DFT results

| Formula | Symmetry | Case | Method | Remark | Result | lab value |
|---|---|---|---|---|---|---|
| orthorhombic AsGa$_{2}$In$_{3}$Sb$_{4}$ | Imm2, #44 | - | PET-MAD-S 1.6 (machine-learned potential) | - | VRH shear modulus G 25.07 GPa; isotropic Young's modulus in the Voigt–Reuss–Hill (VRH) scheme 63.86 GPa; Poisson's ratio (Hill) 0.274; Vickers hardness (empirical model) 3.786 GPa; longitudinal acoustic velocity (polycrystalline average) 3.797 km s⁻¹; transverse sound velocity v$_{t}$ of the polycrystalline aggregate 2.120 km s⁻¹ | - |
| trigonal AlGaPSb | P3m1, #156 | - | DFT (r2SCAN) | - | stiffness matrix element C44 31.45 GPa; Poisson's ratio (Hill) 0.253; Vickers hardness (empirical model) 5.791 GPa; longitudinal acoustic velocity (polycrystalline average) 5.261 km s⁻¹; transverse sound velocity v$_{t}$ of the polycrystalline aggregate 3.026 km s⁻¹; θ$_{D}$ from elastic constants 343.5 K | - |
| orthorhombic Au$_{2}$In$_{4}$LuY | Amm2, #38 | - | MACE-MPA-0 (machine-learned potential) | without LO-TO splitting | highest optical phonon frequency at Γ 149 cm-1 | - |
| β1-AlCu$_{3}$ | Fm-3m, #225 | +1.5% equibiaxial strain in (110) | WC | - | electronic density of states near the Fermi level (within about 0.2 eV) 0.270 states/eV per atom; average v$_{F}$ 11.66 10⁵ m/s; total energy per atom referenced to zero strain 6.176 meV atom⁻¹; avg. in-plane stress (+ = tension) 5.011 GPa | - |
| monoclinic C$_{4}$H$_{9}$NO$_{4}$Se | Pc, #7 | at 4.5 GPa | DFT (LDA) | - | electron band mass 2.51 m₀ | - |
| CaIrO3-type magnesium metagermanate | - | - | rigid-ion Morse (force field) | - | atomic volume 9.4 Å3/atom | MgGeO3 (C2/c): volume = 10.88 Å³/atom (293 K, diffraction) |
| HgZnSn2Sb4 | Aem2 | - | vdW-DF-cx | - | electronic density of states near the Fermi level (within about 0.4 eV) 0.131 states/eV per atom | - |
| orthorhombic HfNbSi$_{4}$Ti$_{2}$ | Pmmm, #47 | - | WC | - | electronic density of states near the Fermi level (within about 0.2 eV) 0.579 states/eV per atom | - |
| SrCuSF | P4/nmm | - | M08-SO | - | calculated energy band gap 5.36 eV | band gap = 3.1 eV |
| orthorhombic GeIr$_{3}$La$_{4}$ | Pmm2, #25 | at 6 GPa | DFT (r2SCAN) | - | unit cell dimension a 4.103 angstrom; b-axis lattice constant 4.276 angstrom; lattice parameter c 10.62 angstrom; theoretical density 10.74 g cm⁻³; mean nearest-neighbour distance 2.798 angstrom; min. Ge–1NN distance 2.581 angstrom | - |
| rhombohedral I$_{6}$In$_{2}$LaNa | R3, #146 | under uniaxial strain of -4.5% in the [0001] direction, other dimensions fixed | hybrid DFT (HSE06) | - | calculated E$_{g}$^dir 3.541 eV; hole conductivity effective mass (directional harmonic mean) 1.373 m₀; total energy per atom referenced to zero strain 4.166 meV atom⁻¹; uniaxial stress (+ tensile, − compressive) -0.652 GPa | - |
| CoRu2Sb | Fm-3m | +3% biaxial strain in the (111) plane | v2-sregTM | - | electronic density of states near the Fermi level (within about 0.2 eV) 0.704 states/eV per atom; average v$_{F}$ 2.877 10⁵ m/s; spin polarization ratio near the Fermi energy 55.93 %; maximum site-projected spin moment 1.762 μB | - |
| cubic CoCr$_{2}$ | Fd-3m, #227 | - | DFT (r2SCAN) | doubtful: a missing or small moment may come from starting with too little spin, or none | theoretical density 8.106 g cm⁻³; mean nearest-neighbour distance 2.408 angstrom; unit cell dimension a 6.439 angstrom; average nearest-neighbor distance at the 16-coordinate Co site 2.699 angstrom | - |
| rutile-type nickel fluoride | - | - | PBEsol+U | not the ground state | calculated energy band gap 3.94 eV | band gap = 9.0 eV |
| monoclinic AlIn$_{5}$P$_{6}$ | Pm, #6 | - | GLLB-SC | - | electron band mass 0.11 m₀ | - |
| trigonal ClCsGeO$_{6}$ | P312, #149 | uniaxially strained by +0.8% along [11-20] | optB88-vdW | - | calculated E$_{g}$^dir 2.580 eV | - |